## Sc2Nb6AsP3 (Amm2)
TM results
density of states within about 0.4 eV of the Fermi level: 0.506 states/eV per atom

## HgAt2 (I-42d, #122)
PET-MAD-S 1.6 (machine-learned potential) results
elastic constant C44: 6.18 GPa
Poisson's ratio (Hill average): 0.350
longitudinal speed of sound in a polycrystal: 1.427 km/s
transverse speed of sound in a polycrystal: 0.685 km/s
elastic Debye temperature: 64.64 K

## CuGe4Se3Te2 (I4mm, #107)
DFT-PBEsol results
density of states within about 0.2 eV of the Fermi level: 0.402 states/eV per atom

## PdNi7Si8 (Cm)
DFT-r2SCAN results
lattice constant a: 11.31 Å
lattice constant b: 6.663 Å
lattice constant c: 5.216 Å
density: 6.269 g/cm³
mean distance to the nearest neighbour: 2.281 Å
β of the conventional cell: 90.12 °

## BaCu2SiTe4 (I222)
rev-vdW-DF2 results
remark: doubtful: it includes the strain energy of another functional's geometry
formation energy: -0.42 eV per atom

## Co2SeS (P-3m1, #164)
SOGGA results
remark: doubtful: it includes the strain energy of another functional's geometry
formation energy: -0.29 eV per atom

## Ti2Ge3 (C2/m)
DFT-PBEsol results
formation energy: -0.49 eV per atom

## Sr2InAg4Ga3 intermetallic (P-4m2, #115)
DFT-PBEsol results
refractive index at 589 nm: 1.151
refractive index at 193 nm: 0.872
extinction coefficient at 193 nm: 1.739

## ReFeRhGe (rhenium iron rhodium germanide) (F-43m, #216)
DFT-PBEsol results
lowest optical phonon at the zone centre (negative if imaginary): 144.7 cm⁻¹

## ZnS (zinc sulfide) (P3m1, #156), at 6 GPa
DFT-PBEsol results
lowest optical phonon at the zone centre (negative if imaginary): 12.49 cm⁻¹

## LiNO3 (R-3c), +1.5% uniaxial strain along [1-100], other dimensions held
DFT-PBEsol results
lowest optical phonon at the zone centre (negative if imaginary): 124.6 cm⁻¹
mean electronic relative permittivity: 2.693
long-wavelength refractive index (mean over directions): 1.641
experimental value: unstrained LiNO3 (R-3c): refractive index 1.735 (at 589 nm, in the basal plane)

## SnSb2O6 (C2/c, #15), -2.4% (001) biaxial strain
DFT-HSE06 results
calculated band gap: 0.51 eV

## HfIrSb (hafnium iridium antimonide) (P-42m, #111)
DFT-r2SCAN results
formation energy: -0.76 eV per atom

## Sn2InTe4 (tin indium telluride) (P2/m, #10)
DFT-PBEsol results
remark: without LO-TO splitting
highest zone-center phonon: 162 cm⁻¹

## CH3N3O2Se (P-1)
PET-OMat-S+D3(BJ) (machine-learned potential) results
remark: without LO-TO splitting
highest zone-center phonon: 3113 cm⁻¹

## Cs2ReCl6 (Fm-3m)
SCAN results
largest spin moment on one atom: 2.253 μB

## Ag2NiPbO4 (silver nickel lead oxide) (P2/m, #10)
CHGNet 0.3.0 (machine-learned potential) results
remark: not the ground state
bulk modulus: 89 GPa

## Sr3CoZnO6 (strontium cobalt zinc oxide) (R-3c, #167), ferromagnetic order
DFT-PBEsol results
magnetic moment: 0.09 μB per atom

## Ag5Cu3 (P2/m)
LDA (VWN) results
density of states within about 0.2 eV of the Fermi level: 0.310 states/eV per atom

## BaTiO3 (Amm2), +1.5% shear strain between [010] and [100]
revTPSS results
remark: doubtful: this method may have relaxed the cell to another structure than the given one
electron effective mass: 0.60 electron masses
experimental value: unstrained BaTiO3 (P4mm): electron mass 6.5 m_e

## TaV2Ti2Si10 (tantalum vanadium titanium silicide) (I4/mmm, #139)
DFT-r2SCAN results
formation energy: -0.34 eV per atom

## Pb3Ag2Zn2P4 (lead silver zinc phosphide) (P-3m1, #164)
vdW-DF-cx results
density of states within about 0.4 eV of the Fermi level: 0.169 states/eV per atom

## PbZrO3 (lead zirconate) (P4mm, #99)
DFT-r2SCAN results
remark: doubtful
hole mass (harmonic mean over directions): 0.606 m_e

## GeBi2Te4 (I-4m2)
GFN1-xTB (tight binding) results
volume: 29.2 Å³ per atom
experimental value: GeBi2Te4 (R-3m): volume 29.61 Å³/atom (diffraction)